DFT results

According to GFN1-xTB (tight binding), Ge7Si (P3m1) (uniaxial ε_[11-20] = -2.25%, ε⊥ = 0) (remark: without LO-TO splitting) has a highest phonon wavenumber at q = 0 (without LO–TO splitting) of 334 1/cm.
At the GGA-PBE level, Sr2GaTaO6 (I4/m) (-0.5% (001) biaxial strain) shows an out-of-plane strain normal to (001) of 0.464 %.
As measured, MnSn2 (I4/mcm) has an ordered moment of 2.3 μB (tetragonal, for Mn, neutron diffraction). According to LDA (VWN), MnSn2 (I4/mcm) has an average DOS within approximately ±0.2 eV of the Fermi level of 0.606 states/eV per atom, a spin polarization P close to the Fermi level of -32.13 % and a maximum site-projected spin moment of 2.047 μ_B.
At the GFN1-xTB (tight binding) level, InGa2P3 (P3m1) (-2.4% (11-20) biaxial strain) shows a lowest optical-branch frequency at the BZ center (negative for an imaginary mode) of 46.39 1/cm.
According to PET-OMAD-S (machine-learned potential), YSc4In2N7 (R3m) (-1% (11-20) biaxial strain) has an E_strained − E_unstrained of 3.088 meV atom⁻¹ and a mean in-plane stress σ∥ (positive = tensile) of -4.150 GPa.
At the GGA-PBEsol level, L12 VPd3 (remark: not the ground state) shows a magnetic moment per atom of 0.31 Bohr magnetons per atom.
At the GGA-PBE level, a 2D form of CrNbTe4 (biaxial strain ε∥ = +1%) shows a WF of 4.71 eV.
According to PET-OMat-S (machine-learned potential), LiAuB2C2 (P-3m1) (remark: without LO-TO splitting) has a highest phonon wavenumber at q = 0 (without LO–TO splitting) of 752 1/cm.
At the r²SCAN level, MgInAlO4 (R3m) (+2% uniaxial deformation along [1-100]) (remark: doubtful) shows a hole effective mass (harmonic mean over directions) of 2.840 m_0.
At the GGA-PBEsol level, MgCdZn2Te4 (Pm) shows a ΔHf of -0.38 eV per atom.
According to GGA-PBE, SnSi4 (Imma) (remark: doubtful: the gap is so narrow that the bands may be crossed or inverted) has a computed bandgap of 0.07 eV.
At the DFT-LDA level, H2SeO4 (P212121) (+1% uniaxial strain along [010]) shows a computed minimum direct band gap of 3.567 eV.
According to GGA-PBE, a 2D form of TiCrCl6 has a magnetic moment per atom of 0.50 Bohr magnetons per atom.
At the PET-OMat-S+D3(BJ) (machine-learned potential) level, BiSbSeTe2 (R3m) (remark: without LO-TO splitting) shows a highest phonon wavenumber at q = 0 (without LO–TO splitting) of 172 1/cm.
At the GGA-PBE level, TiNbAl4 (Amm2) shows an average DOS within approximately ±0.2 eV of the Fermi level of 0.636 states/eV per atom.
At the PET-MAD-S 1.6 (machine-learned potential) level, YGe3 (Cmcm) (-2% (001) biaxial strain) shows an atomic volume of 20.1 Å^3/atom.
At the GGA-PBE level, Cu3Fe2Ni5 (P4/mmm) (remark: doubtful) shows a lattice constant c of 13.32 Å.
According to PET-MAD-S 1.6 (machine-learned potential), Y3Au3Sb4 (I-43d) (-2.4% (001) biaxial strain) has an E_strained − E_unstrained of 12.96 meV atom⁻¹ and a mean in-plane stress σ∥ (positive = tensile) of -3.630 GPa.
At the r²SCAN level, Ga3NPAs (P3m1) (+2.4% (11-20) biaxial strain) shows an average DOS within approximately ±0.2 eV of the Fermi level of 0.075 states/eV per atom.
According to PET-OMat-S (machine-learned potential), PbCdSSe (P63mc) (-0.75% uniaxial deformation along [0001]) has an E_strained − E_unstrained of 0.300 meV atom⁻¹ and a stress along the uniaxial loading direction (positive for tension) of -0.421 GPa.
At the GGA-PBE level, CdZn3Te4 (Amm2) (+1.6% uniaxial deformation along [001]) shows a unit-cell parameter a of 4.407 Å, a b lattice parameter of 8.828 Å, a lattice constant c of 12.77 Å, a density ρ of 5.475 g/cm3, a mean nearest-neighbour (NN) spacing of 2.697 Å and a shortest Zn–neighbor distance in the first coordination shell of 2.661 Å.
At the PBE0@PBE level, SnGeS2 (Pmc21) (same cell size and shape as PbGeS2) shows a computed bandgap of 2.07 eV.
At the PBE+U level, Cs2KNi3F9 (P63/mmc) shows a maximum site-projected spin moment of 1.830 μ_B.
At the MEAM (force field) level, CoFe (P-1) shows an energy per atom referenced to the P21/m atomic arrangement of 11.50 meV atom⁻¹.
According to GGA-PBE, ZrTi2VSi4 (Pmmm) (+1.5% shear strain between [100] and [010]) has an average DOS within approximately ±0.2 eV of the Fermi level of 0.563 states/eV per atom.
In experiments on SiC (zinc-blende (B3, 3C), F-43m), the bulk modulus is 221 GPa (powder, 300 K, in situ synchrotron XRD). According to r²SCAN, SiC (P3m1) has a compression modulus of 215 GPa.
At the RPBE level, Ti2CN (R-3m) shows an average DOS within approximately ±0.2 eV of the Fermi level of 0.344 states/eV per atom and a mean magnitude of the group velocity on the Fermi surface of 5.834 10⁵ m/s.
According to RPBE, RhNiAl2 (P4/mmm) (-2.4% biaxial strain in the (001) plane) has an atomic volume of 13.0 Å^3/atom.
When TaC (Fm-3m) is measured, the shear modulus is 221 GPa, the Young's modulus is 579 GPa, the C11 is 550 GPa (B1, single crystal, neutron data) and the C12 is 150 GPa (B1, single crystal, neutron data). At the GGA-PBE level, B1 TaC shows an average DOS within approximately ±0.2 eV of the Fermi level of 0.312 states/eV per atom, a mean magnitude of the group velocity on the Fermi surface of 9.693 10⁵ m/s, a GH of 227.2 GPa, a polycrystalline Young's modulus (Hill) of 554.1 GPa, an elastic tensor component C11 of 733.4 GPa and an elastic tensor component C12 of 127.3 GPa.
According to GGA-PBEsol, Sr3ZrSn2O9 (P-3m1) has a hole effective mass (harmonic mean over directions) of 1.160 m_0.
According to PBE0@PBE, MgSn5O6 (Cm) (under 5 GPa) has a computed bandgap of 1.28 eV.
According to mBJ, LuCuPI (P3m1) (remark: doubtful) has a hole effective mass (harmonic mean over directions) of 1.285 m_0.